Simulation summary

rhombohedral V2S3 (R-3c, no. 167) by HISS => atomic volume 15 Å³ per atom
hexagonal HfAgGe (P-6m2, no. 187) by PBEsol+SOC => atomic volume 17 Å³ per atom
orthorhombic ordered Ga0.5Al0.5BP2 (Amm2, no. 38), -1% biaxial strain in the (001) plane by GGA-PBEsol => atomic volume 15 Å³ per atom
cubic Li3NbS4 (P-43m, no. 215) by vdW-DF => atomic volume 28 Å³ per atom
rhombohedral Li2TlAsI6 (R-3, no. 148), +1% uniaxial strain along [0001] by HSE => atomic volume 39 Å³ per atom
φ-AgIn2 (I4/mcm, no. 140) by PET-OMAD-S (machine-learned potential) => atomic volume 22 Å³ per atom [observed: volume = 22.17 Å³/atom (diffraction)]
orthorhombic AuPdAgIn (Pmmm, no. 47) by optB88-vdW => atomic volume 18 Å³ per atom
tetragonal ordered YSc0.5In0.5N2 (P4/mmm, no. 123), -1.5% biaxial strain in the (001) plane by r²SCAN+D3(BJ) => atomic volume 13 Å³ per atom
tetragonal Pd2AgGa (P4/mmm, no. 123) by PET-OMat-S (machine-learned potential) => atomic volume 16 Å³ per atom
ZrSc7Sb4 (I-42m) by PET-OMat-S (machine-learned potential) => atomic volume 23 Å³ per atom
orthorhombic ordered Hg0.5Zn0.5Se (Pna21, no. 33) by Stillinger-Weber (force field) => atomic volume 25 Å³ per atom
tetragonal Ti5Fe (P4/mmm, no. 123) by GGA-PBEsol => atomic volume 15 Å³ per atom
rhombohedral ordered TiPdGe0.5Si0.5 (R3m, no. 160) by r²SCAN+rVV10 => atomic volume 17 Å³ per atom
orthorhombic ordered In0.2Ga0.2Al0.6P (Imm2, no. 44), +0.5% biaxial strain in the (001) plane by GGA-PBEsol => atomic volume 21 Å³ per atom
tetragonal KZn2AlS4 (I-42m, no. 121) by GGA-PBEsol => atomic volume 22 Å³ per atom
MgHg3Te4 (P-43m) by r²SCAN50 => atomic volume 34 Å³ per atom
trigonal TaSi4C4Sn (P3m1, no. 156) by LDA => atomic volume 13 Å³ per atom
cubic AlSb (F-43m, no. 216) by PET-OMat-S+D3(BJ) (machine-learned potential) => atomic volume 29 Å³ per atom [observed: volume = 28.86 Å³/atom (diffraction)]
orthorhombic ordered Rb0.5Li0.5Br (Immm, no. 71) by r²SCAN+D3(BJ)-ATM => atomic volume 31 Å³ per atom [observed: Rb0.5Li0.5Br (Cmcm): volume = 31.56 Å³/atom (diffraction)]
orthorhombic HfZr2Rh6Ga3 (Immm, no. 71), at 2.5 GPa by GGA-PBEsol => atomic volume 15 Å³ per atom
Sr2Ni2In3Sn3 (C2) by r²SCAN+rVV10 => atomic volume 24 Å³ per atom
tetragonal HfAg5 (P4/mmm, no. 123) by GGA-PBEsol => atomic volume 17 Å³ per atom
orthorhombic PdGe2 (Pnnm, no. 58) by SG4 => atomic volume 17 Å³ per atom
CBrN (Pmmn), at 6 GPa by rVV10 => atomic volume 17 Å³ per atom
tetragonal Pd5SnP (P4/mmm, no. 123) by HSE => atomic volume 15 Å³ per atom
CdGeO3 ilmenite (R-3) by MACE-MPA-0 (machine-learned potential) => atomic volume 12 Å³ per atom [observed: CdGeO3 (C2/c): volume = 12.98 Å³/atom (diffraction)]
CsK2Cu3As2 (R-3m) by r²SCAN+SOC => atomic volume 26 Å³ per atom
zinc-blende AlP (F-43m) by TM => atomic volume 20 Å³ per atom
rhombohedral SiSTe (R-3m, no. 166) by r²SCAN+rVV10 => atomic volume 23 Å³ per atom
cubic NbRhSn (F-43m, no. 216), +0.75% uniaxial strain along [111] by GGA-PBEsol => atomic volume 19 Å³ per atom [observed: unstrained NbRhSn (F-43m): volume = 19.21 Å³/atom (diffraction)]
hexagonal Zr4SnC2Se (P-6m2, no. 187) by r²SCAN => atomic volume 17 Å³ per atom
CrP2 (P63/mmc) by HSE => atomic volume 14 Å³ per atom